## rhombohedral CoTiO3 (cobalt titanium trioxide) (R-3, No. 148)
r2SCAN+rVV10 results
remark: without LO-TO splitting
highest optical phonon frequency at Γ: 684 cm⁻¹
lab value: highest zone-centre phonon = 695 cm⁻¹ (powder, Raman spectroscopy)

## perovskite rubidium cobalt trifluoride
RPBE results
remark: without LO-TO splitting
highest optical phonon frequency at Γ: 279 cm⁻¹
lab value: highest zone-centre phonon = 372.6 cm⁻¹ (infrared reflectivity fit)

## orthorhombic K2SO4 (dipotassium sulfate) (Pnma, No. 62)
r2SCAN+D4 results
remark: without LO-TO splitting
highest optical phonon frequency at Γ: 1168 cm⁻¹
lab value: highest zone-centre phonon = 1146 cm⁻¹ (powder, Raman)

## orthorhombic SbSeI (antimony selenide iodide) (Pnma, No. 62)
LAK results
remark: without LO-TO splitting
highest optical phonon frequency at Γ: 220 cm⁻¹
lab value: SbSeI (Pnma): highest zone-centre phonon = 207 cm⁻¹ (film, Raman)

## corundum-type Mg4Ta2O9
vdW-DF2 results
remark: without LO-TO splitting
highest optical phonon frequency at Γ: 770 cm⁻¹
lab value: highest zone-centre phonon = 823 cm⁻¹ (powder, 84 K, Raman scattering)

## CdI2-type zirconium(IV) selenide
r2SCANh results
remark: without LO-TO splitting
highest optical phonon frequency at Γ: 254 cm⁻¹

## gadolinium ferrite perovskite
r2SCAN+D3 results
remark: without LO-TO splitting
highest optical phonon frequency at Γ: 634 cm⁻¹
lab value: highest zone-centre phonon = 640.5 cm⁻¹ (powder, 80 K, Raman)

## cubic thallium monoiodide
MS2 results
remark: without LO-TO splitting
highest optical phonon frequency at Γ: 29 cm⁻¹
lab value: zone-centre TO phonon = 53 cm⁻¹ (CsCl type, infrared absorption)

## Ag2WO4 (Pnn2)
PET-MAD, harmonic, on a structure that the potential relaxed and DFT didn't results
remark: without LO-TO splitting
highest optical phonon frequency at Γ: 875 cm⁻¹
lab value: Ag2WO4 (Fd-3m): highest zone-centre phonon = 912 cm⁻¹ (powder, micro-Raman)

## sellaite (magnesium difluoride)
B3LYP results
remark: without LO-TO splitting
highest optical phonon frequency at Γ: 506 cm⁻¹
lab value: highest zone-centre phonon = 511.2 cm⁻¹ (rutile, single crystal, 300 K, Raman spectroscopy)

## tetragonal HgCl (mercury monochloride) (I4/mmm, No. 139)
rVV10 results
remark: without LO-TO splitting
highest optical phonon frequency at Γ: 244 cm⁻¹
lab value: highest zone-centre phonon = 270 cm⁻¹ (A1g symmetric Hg-Cl stretch, Raman)

## rhombohedral copper(I) ferrite
rev-vdW-DF2 results
remark: without LO-TO splitting
highest optical phonon frequency at Γ: 668 cm⁻¹
lab value: highest zone-centre phonon = 692.3 cm⁻¹ (rhombohedral delafossite, single crystal, Raman spectroscopy)